Computed values

Cu2GeSe4 (I-42m, no. 121) by r²SCAN+rVV10 → intraband plasma frequency for a-axis polarisation 3.46 eV, unscreened plasma frequency along b 3.46 eV, plasma frequency ω_p along c 3.34 eV, maximum plasma frequency over all directions 3.46 eV
Cu3Ti (Pmmn, no. 59) by G0W0@r²SCAN → excited-electron lifetime at 2 eV from one-shot GW 2.8 fs, electron IMFP at 2 eV (G0W0) 0.8 nm, electron IMFP at 5 eV (G0W0) 0.69 nm, G0W0 hole lifetime at 2 eV 9.5 fs, hot-hole inelastic mean free path λ_h at 2 eV from one-shot GW 2.0 nm
Nb3TaC4 (Cmmm, no. 65) by r²SCAN, for the best-conducting or the mean polarisation (remark: above a zero of ε1 at 2.41 eV that is too damped to count) → lowest plasmon energy for the most conductive or the average polarisation 18.04 eV
red zinc diphosphide by HSE06 → calculated E_g^dir 2.30 eV, mass density 3.53 g/cm^3, decomposition energy ΔE_d (compound minus competing phases) -116 meV per atom [lab value: smallest direct gap = 2.46 eV (optical spectra), density = 3.51 g/cm³ (tetragonal)]
GaNiGe (F-43m, no. 216) by r2SCAN → G-modulus 46 GPa, E 121 GPa
In3AsS3 (R3m) by r²SCAN+rVV10 → magnetization M 0.0 μ_B/atom
ZrHfC2 (P4/mmm, no. 123) by the bands' velocities (r²SCAN, with PBEsol's spin-orbit correction) → ω_p (r2SCAN + SOC correction, if any) 3.17 eV
HgAg2Cl5 (C2/c, no. 15) by HSE06 → calculated E_g^dir 0.88 eV